DFT results

When GeSe (germanium(II) selenide) in P6_3/mmc is calculated with rev-vdW-DF2, the density of states within about 0.4 eV of the Fermi energy is 0.155 states/eV per atom and the energy relative to the rock-salt phase is 72.97 meV/atom. We ran LDA on Hf4CN3 in C2/m (started as C2/m (form 1)) and found that its density of states within about 0.4 eV of the Fermi energy is 0.255 states/eV per atom. When Pb5Ge7 in C2 (keeping the Sn5Ge7 lattice) is calculated with LDA, the density of states within about 0.4 eV of the Fermi energy is 0.488 states/eV per atom. When ordered Sn0.25Si0.75 in P3m1 (3 GPa) is calculated with rev-vdW-DF2, the density of states within about 0.4 eV of the Fermi energy is 0.161 states/eV per atom. When NiPt in P3m1 (spins ferromagnetic) is calculated with PBEsol, the density of states within about 0.4 eV of the Fermi energy is 1.483 states/eV per atom, the spin polarization P close to the Fermi level is -51.48 % and the maximum site-projected spin moment is 0.824 μB. When Ni0.5Pt0.5 (alloy, Fm-3m) is measured, the ordered moment is 0.28 μB (for Ni, magnetic diffuse neutron scattering). We ran PBEsol+D3(BJ) on Si3Sb4 in Fd-3m and found that its density of states within about 0.4 eV of the Fermi energy is 0.610 states/eV per atom. We ran PBE+D3(BJ) on TiMoSe2Te2 in Pm (1 GPa) and found that its density of states within about 0.4 eV of the Fermi energy is 0.634 states/eV per atom. We ran PBEsol on TiMoN in F222 and found that its density of states within about 0.4 eV of the Fermi energy is 0.605 states/eV per atom and its E − E(Imma ordering) is 11.97 meV/atom. When Ru2AlO4 in Fd-3m (on the lattice of Fe2AlO4) is calculated with AM05, the density of states within about 0.4 eV of the Fermi energy is 0.525 states/eV per atom, the spin polarization P close to the Fermi level is -28.34 % and the maximum site-projected spin moment is 0.487 μB. When Ba2LaCu3O7 (LaBCO) in Pmmm (+3% equibiaxial strain in (001), other strain components zero) is calculated with PBE (remark: doubtful), the density of states within about 0.4 eV of the Fermi energy is 0.435 states/eV per atom. When AlB5P6 in Amm2 is calculated with r²SCAN+rVV10, the density of states within about 0.4 eV of the Fermi energy is 0.037 states/eV per atom. We ran PBE on Zr3Mo2AlN6 in P3m1 (-1.5% uniaxial deformation along [0001]) and found that its density of states within about 0.4 eV of the Fermi energy is 0.363 states/eV per atom. When TiW2NbO8 in Pmmm is calculated with r²SCAN, the density of states within about 0.4 eV of the Fermi energy is 0.475 states/eV per atom. We ran PBE on Pb3C2Ge in P2_1 and found that its density of states within about 0.4 eV of the Fermi energy is 0.223 states/eV per atom. We ran PBEsol on NbTi3O8 in Pmm2 (remark: doubtful) and found that its density of states within about 0.4 eV of the Fermi energy is 0.320 states/eV per atom. We ran PW91 on CdCrSSe in R3m and found that its density of states within about 0.4 eV of the Fermi energy is 0.353 states/eV per atom and its maximum site-projected spin moment is 3.165 μB.